First-principles data

Formula, Symmetry, Functional, Remark, Volume [Å³/atom], measured
CdCs₂Ge₃S₈, P2₁2₁2₁, PBEsol, -, 28.6, "volume 28.32 Å³/atom (293 K, diffraction)"
alpha-spodumene (AlLiSi₂O₆), -, HSE06, -, 9.8, volume 9.72 Å³/atom (diffraction)
Mn₄Be₃Si₃O₁₂S, P-43n, PBE+D3, D3 may have made this false, 12.2, volume 12.14 Å³/atom (diffraction)
InYBa₂Se₅, Cmc2₁, SCAN, -, 30.2, "volume 29.37 Å³/atom (153 K, diffraction)"
chalcopyrite AgAlSe2, I-42d, r2SCAN, -, 24.6, volume 23.83 Å³/atom (diffraction)
chalcocyanite (CuSO₄), -, BLYP, -, 12.8, volume 11.30 Å³/atom (diffraction)
Cr₂K₃P₃S₁₂, P2₁/c, PBE+U, it relaxed far from the starting structure, 29.2, volume 26.15 Å³/atom (diffraction)
Cu₂CeSi₂, I4/mmm, vdW-DF2, -, 18.1, "volume 16.59 Å³/atom (198 K, diffraction)"
cubic Lu₂O₃, -, optB88-vdW, -, 14.1, volume 14.04 Å³/atom (diffraction)
double perovskite WCaSr₂O₆, P2₁/c, r²SCAN0, -, 13.7, "volume 13.84 Å³/atom (293 K, diffraction)"
β-pyrochlore Os₂CsO₆, -, LDA, -, 14.1, -
Ga₂Na₂GeS₆, Fdd2, BEEF-vdW, -, 24.7, "volume 23.31 Å³/atom (293 K, diffraction)"
C14 Mn₂Nb, -, rev-vdW-DF2, -, 13.0, -
BaSi₂O₅, Pnma, revPBE+D3, -, 15.1, volume 15.05 Å³/atom (diffraction)
ZnTe, -, LAK, -, 30.1, volume 28.22 Å³/atom (diffraction)
BaMnF4, Cmc21, optB88-vdW, -, 15.9, "volume 15.93 Å³/atom (255 K, diffraction)"
Lu₅Ge₃, P6₃/mcm, "MACE-MPA-0 (a learned potential that was trained on PBE), at its own relaxed structure and not DFT's", -, 23.5, -
Nb₂Cs₃AsSe₁₁, Cc, BLYP, -, 39.0, volume 31.08 Å³/atom (diffraction)
rock salt ZrC, Fm-3m, r²SCAN+D4, -, 13.0, "volume 12.98 Å³/atom (298 K, diffraction)"
C15 Ir₂Nd, -, rVV10, -, 19.6, volume 18.33 Å³/atom (diffraction)
LuLiF₄, I4₁/a, r²SCAN+D4, -, 11.4, -
δ-Y₂S₃, P2₁/m, r²SCAN0, -, 23.8, "volume 23.57 Å³/atom (293 K, diffraction)"
β-MgMoO4, C2/m, PBE+D3, D3 may have made this false, 13.5, "volume 13.23 Å³/atom (293 K, diffraction)"
NaCl-type TbN, -, LDA, -, 14.3, volume 15.01 Å³/atom (diffraction)